Calculated properties

We ran DFT-LDA on Na3V6N11 in P4bm (-3% uniaxial strain along [100]) and found that its calculated band gap is 0.82 eV. We ran DFT-LDA on C15 Rh$_{2}$Lu in Fd$\bar{3}$m, No. 227 and found that its calculated band gap is 0.00 eV. Experimentally, Rh2Lu (Fd-3m) has a band gap of 0 eV (Laves, a metal, no gap). We ran HSEsol on trigonal ordered MoS$_{1.5}$Se$_{0.5}$ in P3m1, No. 156 and found that its calculated band gap is 1.20 eV. When MoS1.5Se0.5 (alloy, P63/mmc) is measured, the optical gap is 1.79 eV (1 layer, photoluminescence). We ran HSE06@PBE on CdAl2S4 in Fd-3m (on the lattice of ZnAl2S4) and found that its calculated band gap is 3.54 eV. Experimentally, unstrained CdAl2S4 (tetragonal, I-4) has a band gap of 4.2 eV (approximate). We ran r²SCAN on cubic YCaBaAsO$_{6}$ in F$\bar{4}$3m, No. 216 and found that its calculated band gap is 4.01 eV. When hexagonal Nb$_{2}$TaN$_{3}$ in P$\bar{6}$m2, No. 187 (-2% uniaxial strain along [11-20]) is calculated with GGA-PBEsol, the calculated band gap is 0.00 eV. We ran WC on monoclinic NiPd$_{3}$Co$_{2}$Fe$_{2}$ in P2/m, No. 10 (+1.6% biaxial strain in the (001) plane) and found that its calculated band gap is 0.00 eV. When monoclinic ordered NbWS$_{2.5}$Te$_{0.5}$Se in Pm, No. 6 (+1.12% shear strain between [010] and [100]) is calculated with PBE+D3(BJ), the calculated band gap is 0.00 eV. When trigonal Pd$_{2}$Pt in P$\bar{3}$m1, No. 164 (on the lattice of PtNi2) is calculated with GGA-PBE, the calculated band gap is 0.00 eV. We ran PBE+SOC on Sn7C in Amm2 and found that its calculated band gap is 0.00 eV. When Hf3ZrO8 in P-42m is calculated with GGA-PBEsol, the calculated band gap is 4.36 eV. We ran PBE0 on rhombohedral GaIn$_{2}$LuO$_{6}$ in R3, No. 146 and found that its calculated band gap is 4.22 eV. We ran HSE06@PBE on orthorhombic K$_{2}$GeAs$_{2}$ in Ibam, No. 72 and found that its calculated band gap is 1.49 eV. When orthorhombic NiTiGe$_{2}$ in Pmn2$_{1}$, No. 31 (-2.25% biaxial strain in the (001) plane, other dimensions held) is calculated with DFT-LDA, the calculated band gap is 0.00 eV. We ran DFT-LDA on rhombohedral SnCdF$_{6}$ in R$\bar{3}$, No. 148 (+4.5% biaxial strain in the (0001) plane, other dimensions held) (remark: doubtful: it relaxed to a cell whose proportions differ from the given one's by over 8%) and found that its calculated band gap is 3.58 eV. We ran GW (G₀W₀@PBEsol) on zinc-blende BP in F-43m (-3% uniaxial strain along [110], other dimensions held) and found that its calculated band gap is 1.60 eV. In the lab, unstrained BP (F-43m) shows a band gap of 2.2 eV (powder, optical spectroscopy). We ran GGA-PBE on a 2D form of ordered BiGaSe$_{0.5}$TeS$_{1.5}$ and found that its calculated band gap is 0.26 eV. When GeO2 in P41212 is calculated with HSE, the calculated band gap is 5.46 eV. In the lab, GeO2 (rutile, P42/mnm) shows a band gap of 4.68 eV (10 K, optical absorption). When orthorhombic SnBeCTe in I2$_{1}$2$_{1}$2$_{1}$, No. 24 (at 4.5 GPa) is calculated with TPSS, the calculated band gap is 0.00 eV. When monoclinic ordered Sn$_{0.125}$Ge$_{0.125}$Si$_{0.75}$ in Cm, No. 8 is calculated with MS2, the calculated band gap is 0.58 eV. When monoclinic SnSi$_{2}$O$_{6}$ in C2, No. 5 (+0.8% biaxial strain in the (001) plane) is calculated with PBE0@PBE, the calculated band gap is 5.99 eV. When NaSr2O6Cl in Fm-3m is calculated with HSE06@PBE, the calculated band gap is 3.17 eV. We ran GGA-PBE on orthorhombic W$_{2}$NbZrN$_{4}$ in Pmm2, No. 25 and found that its calculated band gap is 0.00 eV. We ran PBE+D3 on monoclinic Sn$_{5}$MgO$_{6}$ in Cm, No. 8 and found that its calculated band gap is 0.71 eV.